Computed values

We ran rVV10 on CdS2Sn (Pmc21) (in the unit cell of PbSnS2) and found that its calculated energy band gap is 0.00 eV.

When CoRhSi4 (P4/mmm) is calculated with MS-B86bl, the calculated energy band gap is 0.00 eV.

We ran HSE06 on rock-salt TiN (Fm-3m) (-2.4% biaxial strain in the (111) plane) and found that its calculated energy band gap is 0.00 eV. In experiments on unstrained TiN (rock-salt (B1), Fm-3m), the band gap is 0 eV (a metal, no gap).

We ran r2SCAN on ordered MgAs0.5P3.5 (P1) and found that its calculated energy band gap is 0.67 eV.

We ran r2SCAN on Al2Cd (Fm-3m) and found that its calculated energy band gap is 0.00 eV.

When Au2InSn (Pm) is calculated with r2SCAN, the calculated energy band gap is 0.00 eV.

When Cs2H4Mg (I4/mmm) is calculated with HISS, the calculated energy band gap is 4.45 eV.

We ran HSE06 on Sc2Pd2CuAu (Amm2) and found that its calculated energy band gap is 0.00 eV.

When I4MgV (R-3m) (under uniaxial strain of +1.2% in the [11-20] direction) is calculated with PBE0 (remark: doubtful: the k-points may have missed a band edge, or a crossing of bands), the calculated energy band gap is 4.40 eV.

When ordered In0.5Al0.5P (P3m1) ((0001) biaxial strain, ε = +3%) is calculated with HSE06, the calculated energy band gap is 2.05 eV. In experiments on In0.5Al0.5P (zincblende random alloy, F-43m), the smallest direct gap is 2.6 eV (film, low-temperature optical absorption).

We ran r2SCAN on In5Ni (P4/mmm) (in the unit cell of Mg5Ni) and found that its calculated energy band gap is 0.00 eV.

When MoNbTa2 (Fm-3m) is calculated with HSE06, the calculated energy band gap is 0.00 eV.